Calculated properties

crystal, symmetry, case, functional, remark, result, measured
ScBN2, "P-62m, hexagonal", -, rev-vdW-DF2, doubtful, mean density of states in a window of roughly ±0.4 eV centred on E_F 0.099 states/eV per atom, -
Ca3SiSe, "P3m1, trigonal", -, MACE-MPA-0 (machine-learned potential), -, heat of formation -0.84 eV/atom, -
NaZnP, P4/nmm, "+3% uniaxial strain along [001], other dimensions held", PBE+D3, -, strain energy E_s 3.400 meV per atom; uniaxial stress σ (positive in tension) 2.255 GPa, -
W3Mo5N8, "P-3m1, trigonal", -, PET-OMAD-S (machine-learned potential), -, bulk modulus K 355 GPa, -
Li2NiMn3O8, "R-3m, rhombohedral", biaxially strained by +0.5% in the (0001) plane, LDA+U, not the ground state; doubtful: it includes the strain energy of another functional's geometry, strain energy E_s 2.998 meV per atom, -
zinc-blende ZnS, -, biaxially strained by +0.5% in the (001) plane, DFT (PBEsol), -, volume 19.3 Å^3/atom, unstrained ZnS (F-43m): volume = 19.84 Å³/atom (diffraction)
hawleyite (CdS), -, biaxially strained by -2% in the (001) plane, Stillinger-Weber (force field), -, strain energy E_s 7.721 meV per atom; average in-plane stress (tensile positive) -2.558 GPa, -
Cr3MnGaSn, "P4mm, tetragonal", -, PET-OMat-S (machine-learned potential), -, heat of formation 0.13 eV/atom, -
TiSnTaS6, "P3m1, trigonal", biaxially strained by +1% in the (0001) plane, LDA (VWN), -, mean density of states in a window of roughly ±0.2 eV centred on E_F 0.309 states/eV per atom, -
Ga4PAs2Sb, Amm2, -, GFN1-xTB (tight binding), -, lowest optical phonon frequency at Γ (imaginary shown as negative) 26.22 1/cm, -
HfZrMo2Si2, Pmc21, -, DFT (r2SCAN), -, mean density of states in a window of roughly ±0.4 eV centred on E_F 0.422 states/eV per atom, -
MgZn2O3, "R3, rhombohedral", at 5 gigapascals, DFT (PBEsol), -, computed E_g^dir 1.502 eV, "MgZn2O3 (alloy, P63mc): band gap = 3.99 eV (film, optical transmission)"
Pb2SSe, R-3m, +1.2% biaxial strain in the (10-10) plane, DFT (PBE), -, volume 28.9 Å^3/atom, -
LiGaMo2O8, "P-1, triclinic", biaxially strained by -1.2% in the (010) plane, DFT (PBEsol), -, static dielectric constant κ 10.8, -
TaCo3, "R-3m, rhombohedral", at 5 gigapascals, EAM (force field), -, volume 12.0 Å^3/atom, TaCo3 (R-3m) at ambient pressure: volume = 12.21 Å³/atom (diffraction)
CuAlCl4, P-42c, "+1% uniaxial strain along [001], other dimensions held", PBE+D3(BJ), -, strain energy E_s -0.020 meV per atom; uniaxial stress σ (positive in tension) 0.313 GPa, -
CuBiO3, "R-3c, rhombohedral", at 6 gigapascals, BLYP, doubtful, mean density of states in a window of roughly ±0.2 eV centred on E_F 0.302 states/eV per atom, -
Pb2BiTaO6, "P4/mmm, tetragonal", -, DFT (PBE), without LO-TO splitting, highest optical phonon frequency at Γ 718 1/cm, -
HgMnS2, "P3m1, trigonal", -, AM05, not the ground state, magnetic moment per atom 1.25 μ_B/atom, -
KScHf2O6, "Amm2, orthorhombic", -, RPBE, -, heat of formation -3.03 eV/atom, -
rhombohedral LaAlO3, -, "+3% equibiaxial strain in (11-20), other strain components zero", PET-OMat-S (machine-learned potential), -, strain energy E_s 25.16 meV per atom; average in-plane stress (tensile positive) 11.38 GPa, -
M′-NdTaO4, -, biaxially strained by +1% in the (010) plane, DFT (PBEsol), -, lattice parameter a 5.260 angstrom; b-axis lattice constant 5.522 angstrom; lattice constant c 5.437 angstrom; density 8.247 g/cm3; nearest-neighbor distance averaged over all atoms 2.004 angstrom; shortest Ta–neighbor distance in the first coordination shell 1.887 angstrom, "NdTaO4 (P2/c): a = 5.244, b = 5.597, c = 5.428 Å (X-ray diffraction, on the paper's own axes)"
L21 FeCo2In, -, biaxially strained by +1.5% in the (001) plane, DFT (PBEsol), doubtful, mean density of states in a window of roughly ±0.2 eV centred on E_F 0.348 states/eV per atom; spin polarisation in the vicinity of the Fermi level 21.20 %, -
K2TaBiO6, "Fm-3m, cubic", -, r2SCAN+D3(BJ)-ATM, doubtful, static dielectric constant κ 25.3, -
HfTa2Ge6, "C222, orthorhombic", biaxially strained by -1% in the (100) plane, PET-MAD-S 1.6 (machine-learned potential), -, volume 16.2 Å^3/atom, -
HfZrO4, "P-4m2, tetragonal", -, AM05, without LO-TO splitting, highest optical phonon frequency at Γ 654 1/cm, -
SiSn, Cm, +0.75% uniaxial strain along [010], DFT (PBE), -, volume 27.6 Å^3/atom, -
low quartz (SiO2), -, -, DFT (PBEsol), without LO-TO splitting, highest optical phonon frequency at Γ 1140 1/cm, "highest zone-centre phonon = 1157 cm⁻¹ (1.5 K, infrared reflectivity fit)"
FeAg3, "Pm-3m, cubic", -, DFT (PBE), not the ground state, lowest optical phonon frequency at Γ (imaginary shown as negative) 100.7 1/cm, -
RhCuAl2, "P4/mmm, tetragonal", -, DFT (PBE), -, lowest optical phonon frequency at Γ (imaginary shown as negative) 123.6 1/cm, -
ScAlN2, Cm, -, DFT (PBEsol), -, computed E_g^dir 3.406 eV, -
CrTaC2, "P4/mmm, tetragonal", -, PET-OMat-S (machine-learned potential), -, bulk modulus K 244 GPa, -